We ran DFT (LDA) on AlGa₄InN₆ (P3) (-0.5% [0001] uniaxial strain) and found that its calculated lowest direct band-gap energy E_dir is 1.938 eV.
We ran DFT-r2SCAN on Ag₃Cu₄ (I4/mmm) and found that its formation enthalpy is 0.1 eV/atom.
When tetragonal zirconia is calculated with GW (G₀W₀@PBE), the calculated lowest direct band-gap energy E_dir is 5.680 eV. Experiment gives ZrO2 (tetragonal, P42/nmc) a smallest direct gap of 5.87 eV (film, nanostructure, 5 nm layers in Al2O3 nanolaminate, Al2O3 absorption subtracted, optical transmission and reflection).
When HfNiGe2 (Pmn21) (+3% biaxial strain in the (100) plane) is calculated with WC, the density of electronic states g(E) within roughly 0.2 eV on either side of the Fermi level is 0.444 states/eV per atom.
We ran PET-OMat-S (machine-learned potential) on CrAg3 (Pm-3m) and found that its modulus of rigidity (Hill average) is 29.38 GPa, its Young's modulus E in the Hill approximation is 78.51 GPa, its C11 is 104.6 GPa, its C12 is 67.64 GPa, its C44 is 40.11 GPa and its Poisson's ratio (Voigt–Reuss–Hill average) is 0.336.
We ran HSE06+D3 on C₄H₄N₈O₂ (P2₁/c) (-2.4% [001] uniaxial strain) and found that its atomic volume is 10 Å3/atom. As measured, unstrained C4H4N8O2 (P21/c) has a volume of 10.03 Å³/atom (153 K, diffraction).
When Pd5Al3 (Cmmm) is calculated with PET-OMat-S (machine-learned potential), the modulus of rigidity (Hill average) is 62.99 GPa, the Young's modulus E in the Hill approximation is 166.5 GPa, the highest phonon frequency at q = 0 for the cell used in the calculation is 363.2 cm^-1, the Poisson's ratio (Voigt–Reuss–Hill average) is 0.322, the v_L (polycrystal) is 5.258 km/s and the polycrystalline shear wave velocity is 2.695 km/s.
We ran MS-B86bl on krypton (P6₃/mmc) and found that its calculated E_g is 8.4 eV. As measured, Kr (solid, Fm-3m) has a band gap of 11.7 eV.
When ZrSi2-type hafnium digermanide is calculated with DFT-r2SCAN, the atomic volume is 18 Å3/atom. As measured, it has a volume of 18.03 Å³/atom (diffraction).
We ran DFT-HSE06 on BeCd3Te3S (R3m) and found that its calculated E_g is 1.8 eV.
We ran MACE-MPA-0 (machine-learned potential) on CuInMg₅ (P4/mmm) and found that its bulk modulus K is 40 GPa.
When Mg3Co4Ga (P4/mmm) is calculated with DFT-r2SCAN (remark: doubtful: it relaxed to a cell whose proportions differ from the given one's by over 8%), the C13 is 69.60 GPa, the C33 is 146.6 GPa, the C44 is 97.07 GPa, the maximum local spin moment is 1.605 μB, the Poisson's ratio (Voigt–Reuss–Hill average) is 0.197 and the v_L (polycrystal) is 5.722 km/s.
We ran DFT-PBEsol on CsLaO₆Ti₂ (P4/mmm) and found that its formation enthalpy is -3.1 eV/atom.
We ran DFT-HSE06 on FeLaRuSi₂ (I4̄m2) and found that its bulk modulus K is 119 GPa.
When Al₄Co₂CuRu (I4/mmm) ((001) in-plane biaxial strain of +0.75%) is calculated with PET-OMat-S (machine-learned potential), the elastic strain energy is 0.794 meV per atom and the mean in-plane stress σ_∥ (positive = tensile) is 1.338 GPa.
When Al₂Co₂FeIrTi₂ (P4̄m2) is calculated with MS-B86bl, the density of electronic states g(E) within roughly 0.2 eV on either side of the Fermi level is 0.256 states/eV per atom, the spin polarization near the Fermi level is 99.46 % and the maximum local spin moment is 0.997 μB.